Calculated properties

Ta2Ni2In [P4/mbm]
functional: r2SCAN
bulk modulus B<sub>0</sub>: 200 GPa

TaLi<sub>3</sub>S<sub>4</sub> [I-42m]
functional: r²SCAN+rVV10
magnetic moment: 0.00 μB/atom

CZGS [No. 112]
functional: r²SCAN, from the elastic constants
polycrystalline longitudinal sound velocity: 5.49 km s⁻¹
v<sub>t</sub> (polycrystal): 2.91 km s⁻¹
elastic Debye temperature: 362 K
experimental value: Cu2ZnGeS4 (I-42m): Debye temperature = 340 K (polycrystal, from elastic constants, from ultrasonic pulse-echo speeds of sound)

FeHgO<sub>2</sub> [P2<sub>1</sub>/c]
functional: r²SCAN+U
formation enthalpy: -1.13 eV atom⁻¹

Hg<sub>2</sub>MgCs<sub>2</sub>Te<sub>4</sub> [I-42d]
functional: PBE
formation enthalpy: -0.63 eV atom⁻¹

barium rhodate (BaRhO<sub>3</sub>) [Imma], non-spin-polarized
functional: r2SCAN
computed VBM–CBM gap: 0.00 eV

Li3ZnInSi2 [I212121]
functional: r²SCAN+rVV10
formation enthalpy: -0.22 eV atom⁻¹

antiperovskite Ca<sub>3</sub>GeN
functional: r2SCAN
maximum magnetic moment on an individual atom: 0.30 μB
μ<sub>0M</sub>: 0.06 T
magnitude of the spin polarization at the Fermi level: 44 %
lowest energy among non-FM spin configurations, referenced to FM: 2 meV per magnetic atom